First-principles data

When ordered Zr0.5Ti0.5O2 (Pmmm) (uniaxial strain ε = +2% along [001]) is calculated with PET-MAD-S 1.6 (machine-learned potential), the strain energy Es is 5.336 meV per atom and the axial stress under uniaxial loading (tensile positive) is 7.253 GPa.
We ran DFT (PBE) on Mn2 Sb3 Sc3 (P6_3/mcm) and found that its atomic volume is 20.7 A^3/atom.
We ran revPBE on Ge1 Hf1 N2 (P4/mmm) and found that its bulk elastic modulus is 179 GPa.
When HfTiMo2C4 (C2/m) (-2% uniaxial strain along [010]) is calculated with r2SCAN meta-GGA, the atomic volume is 10.7 A^3/atom.
When Sn2CO6 (C2) is calculated with DFT-LDA, the atomic volume is 11.8 A^3/atom.
We ran DFT (PBEsol) on ScCuSTe (Pmm2) (-3% uniaxial strain along [001], other dimensions held) (remark: without LO-TO splitting) and found that its ω_max(Γ) is 403 cm^-1.
We ran DFT-LDA on Cu4WO4 (I4/mmm) and found that its calculated density is 8.999 g/cm³, its avg. NN distance rNN is 2.000 Å, its a-axis length is 6.660 Å, its c is 4.177 Å and its average Cu-site bond length (6 nearest neighbors) is 2.230 Å.
We ran WC on magnesium titanium trioxide (MgTiO3) (P4mm) and found that its computed minimum direct energy gap is 3.142 eV. Experiment gives MgTiO3 (R-3) a band gap of 3.7 eV (298 K).
We ran DFT (PBEsol) on ordered ZnSe0.75Te0.25 (Cm) and found that its harmonic average of the effective mass of holes over crystal directions is 0.206 m_0.
We ran HSE06@PBE on a 2D slab of zirconium(IV) selenide (ZrSe2) and found that its computed bandgap energy is 1.37 eV.
When InSbTe3 (R3m) is calculated with rVV10 (remark: doubtful), the density of electronic states g(E) within roughly 0.2 eV on either side of the Fermi level is 0.196 states/eV per atom.
When C1 Ge1 Pb2 (P-4m2) is calculated with MACE-MPA-0 (machine-learned potential), the atomic volume is 25.0 A^3/atom.
When Co3 Si1 Sn3 (Cm) is calculated with PET-OMAD-S (machine-learned potential), the atomic volume is 16.2 A^3/atom.
When Cd1 P2 Ru1 (R3m) is calculated with DFT (PBEsol) (remark: doubtful: the average over energy may be far from the value at the Fermi level itself, and can even change the other way), the density of electronic states g(E) within roughly 0.2 eV on either side of the Fermi level is 0.800 states/eV per atom.
When Bi2 Ge1 S1 Te3 (R3m) is calculated with DFT-LDA, the atomic volume is 28.7 A^3/atom.
When Al2 Cr1 Li3 O6 (P2_1/c) is calculated with r2SCAN meta-GGA, the largest on-site spin moment is 2.880 Bohr magnetons.
We ran MACE-MPA-0 (machine-learned potential) on Au1 Cu1 Sn2 (P-6m2) (under biaxial strain of -0.8% in the (0001) plane) and found that its strain energy Es is 0.978 meV per atom and its avg. in-plane stress (+ = tension) is -0.912 GPa.
We ran GFN1-xTB (tight binding) on WZ indium monoarsenide (under biaxial strain of +1% in the (0001) plane) (remark: without LO-TO splitting) and found that its ω_max(Γ) is 228 cm^-1. Experimentally, InAs (P63mc) has a highest zone-centre phonon of 217.2 cm⁻¹ (nanostructure, 78 K, Raman scattering).
We ran PBE+rVV10L on Cu5 Pt1 (C2/m) and found that its computed bandgap energy is 0.00 eV.
We ran DFT (PBE) on C4 Ga2 Mo3 Ta3 (P3m1) (lattice fixed to that of Ta3Mo3Al2C4) and found that its density of electronic states g(E) within roughly 0.4 eV on either side of the Fermi level is 0.429 states/eV per atom.
When Hf2 O8 Ti1 Zr1 (Cm) (external pressure of 4 GPa) is calculated with PET-OMat-S (machine-learned potential), the atomic volume is 13.4 A^3/atom.
We ran DFT (PBEsol) on Co1 Fe1 Ir2 Ti4 (R-3m) and found that its total magnetic moment per atom is 0.28 μB/atom.
We ran DFT (PBEsol) on Al1 In1 O3 (R32) (under biaxial strain of -2.25% in the (11-20) plane) and found that its electron effective mass m* is 0.26 m_0.
When Ag1 Al10 Cu1 Nb2 Ta2 (I4/mmm) (under biaxial strain of +3% in the (001) plane) is calculated with DFT (PBEsol) (remark: doubtful: the average over energy may be far from the value at the Fermi level itself, and can even change the other way), the density of electronic states g(E) within roughly 0.4 eV on either side of the Fermi level is 0.623 states/eV per atom.
We ran DFT (PBE) on As2 Ni2 Sr1 (I4/mmm) (under biaxial strain of +3% in the (001) plane) and found that its lowest optical phonon frequency at Γ (imaginary shown as negative) is -45.99 cm^-1.
When hexagonal boron nitride (uniaxial strain ε = +2% along [0001]) is calculated with r²SCAN+rVV10 (remark: doubtful), the harmonic average of the effective mass of holes over crystal directions is 1.048 m_0.
When ordered Sn0.5Si0.5O2 (P2_1/c) (external pressure of 4 GPa) is calculated with DFT-LDA, the computed minimum direct energy gap is 2.009 eV.
We ran PET-OMat-S (machine-learned potential) on Ca1 Cu5 (P6/mmm) (under biaxial strain of +0.5% in the (11-20) plane) and found that its atomic volume is 15.2 A^3/atom.
We ran CHGNet 0.3.0 (machine-learned potential) on cubic SrSnO3 (Pm-3m) (remark: without LO-TO splitting) and found that its ω_max(Γ) is 595 cm^-1.
We ran DFT (PBEsol) on vanadium(IV) oxide (VO2) (Fm-3m) (remark: doubtful: it includes the strain energy of another functional's geometry) and found that its energy relative to the I4/m phase is 218.9 meV per atom.
We ran PBE+U on KFeV2O6 (P4mm) and found that its total magnetic moment per atom is 0.00 μB/atom.
We ran DFT (PBE) on GaAl2BN4 (Ama2) and found that its calculated density is 4.130 g/cm³, its avg. NN distance rNN is 1.733 Å, its a-axis length is 6.029 Å, its lattice parameter b is 6.026 Å and its c is 8.434 Å.